DFT results

Formula, Symmetry, System, Theory, Remark, Result, lab value
Ta2PdS6, C2/m, +1.5% biaxial strain in the (001) plane, r2SCAN+D3(BJ), -, longest distance from Ta to its first shell of neighbours 2.596 Å; strain normal to the (001) plane -0.372 %, -
arsenic dioxide, C2/m, -, rev-vdW-DF2, doubtful, hole mass (harmonic mean over directions) 0.969 m_e, -
Ti2TaAl3, Cmmm, -, WC, -, density of states within about 0.2 eV of the Fermi level 0.676 states/eV per atom, -
Ag3SbO4, C2/c, -, BEEF-vdW, -, density of states within about 0.4 eV of the Fermi level 0.274 states/eV per atom, -
AgMg2F5, Cmcm, -, PBEsol, -, computed smallest direct gap 2.083 eV, -
NiTa2As, P21/m, -, MACE-MPA-0 (machine-learned potential), without LO-TO splitting, highest zone-center phonon 271 cm⁻¹, -
SnMg4SiO8, P3m1, -, rMS-RPBEl, -, volume 11.7 Å³ per atom, -
orthorhombic CuSrO2, -, at 20 GPa, PET-MAD-S 1.6 (machine-learned potential), -, volume 12.1 Å³ per atom, -
PtCa2, R-3m, on the lattice of Ba2Pt, HSE06, -, density of states within about 0.2 eV of the Fermi level 0.371 states/eV per atom; mean Fermi velocity 3.767 10⁵ m/s, -
Pd2FeZr, I4/mmm, -, HSEsol, -, lowest optical phonon at the zone centre (negative if imaginary) 128.5 cm⁻¹, -
GdNiSn4Ge2, R-3m, -, PBEsol, -, computed band gap 0.00 eV, -
zinc hexafluorogermanate, P-31c, -, r2SCAN, -, electron effective mass 0.51 electron masses, -
RuMnGdGe2, I-4m2, -, MACE-MPA-0 (machine-learned potential), not the ground state, shear modulus (Hill average) 56.74 GPa; Young's modulus (Hill average) 148.1 GPa; elastic constant C11 171.5 GPa; elastic constant C12 101.4 GPa; elastic constant C13 102.0 GPa; elastic constant C33 188.4 GPa, -
HgAsP, R3m, -, HSE06, doubtful: it relaxed to a cell whose proportions differ from the given one's by over 8%, elastic constant C44 1.85 GPa; Poisson's ratio (Hill average) 0.235, -
Co2YP2, I4/mmm, -, LDA, -, lowest optical phonon at the zone centre (negative if imaginary) 181.7 cm⁻¹, -
AuCu2Ba4, P-1, P-1 order, HSE06, -, density of states within about 0.4 eV of the Fermi level 0.678 states/eV per atom, -
Os3Cr, Pmmn, -, HSE12s+SOC, -, density of states within about 0.2 eV of the Fermi level 0.664 states/eV per atom, -
Zn2Cd3Se3Te2, Cm, "-2.25% uniaxial strain along [100], other dimensions held", r2SCAN, -, electron effective mass 0.10 electron masses, -
4H-germanium, P63/mmc, +1.5% shear strain between [0001] and [11-20], r2SCAN, -, lowest optical phonon at the zone centre (negative if imaginary) 50.50 cm⁻¹, -
IrMo, Pnma, -2% uniaxial strain along [001], r2SCAN, -, lattice constant a 9.674 Å; lattice constant b 4.451 Å; lattice constant c 5.457 Å; density 16.29 g/cm³; mean distance to the nearest neighbour 2.712 Å; shortest distance from Ir to its first shell of neighbours 2.701 Å, -
Fe6CoW, Fmmm, -, PET-OMat-S (machine-learned potential), -, shear modulus (Hill average) 55.23 GPa; Young's modulus (Hill average) 136.0 GPa; Poisson's ratio (Hill average) 0.232; longitudinal speed of sound in a polycrystal 3.890 km/s; transverse speed of sound in a polycrystal 2.300 km/s; elastic Debye temperature 336.2 K, -
BTe3O3F15, P63/m, +1.5% biaxial strain in the (0001) plane, evGW0@r2SCAN, -, computed smallest direct gap 9.697 eV, -
PbCaBa, Pnma, -, HSE06, -, computed band gap 0.61 eV, -
WC-type molybdenum phosphide, -, "+2% biaxial strain in the (11-20) plane, other dimensions held", r2SCAN, -, mean distance to the nearest neighbour 2.484 Å; shortest distance from P to its first shell of neighbours 2.484 Å; longest distance from P to its first shell of neighbours 2.496 Å, -
PdRu9Fe2, P4/mmm, -, r2SCAN, doubtful, magnetic moment 0.05 μB per atom, -
GaYO3, Pm-3m, -, mBEEF, -, electron effective mass 0.54 electron masses, -
CdCoLa2Mg, P4/mmm, -, mBEEF, -, density of states within about 0.2 eV of the Fermi level 0.817 states/eV per atom, -
Rb4HClBr2, P2/m, -, r2SCAN-L, -, formation energy -1.59 eV per atom, -
Ni3Nb, P63/mmc, -, SevenNet-l3i5 (machine-learned potential), -, volume 12.4 Å³ per atom, Ni3Nb (Pmmn): volume = 12.44 Å³/atom (diffraction)
CuAuO, P21/m, -0.5% biaxial strain in the (100) plane, HSE06, -, computed band gap 1.48 eV, -
In3Sc2YN6, Cm, -, r2SCAN, doubtful: it includes the strain energy of another functional's geometry, formation energy -1.01 eV per atom, -
C12H16Cl2AuN4O2, P-1, at 2 GPa, r2SCAN+D4, "doubtful: the average over energy may be far from the value at the Fermi level itself, and can even change the other way", density of states within about 0.4 eV of the Fermi level 0.073 states/eV per atom, -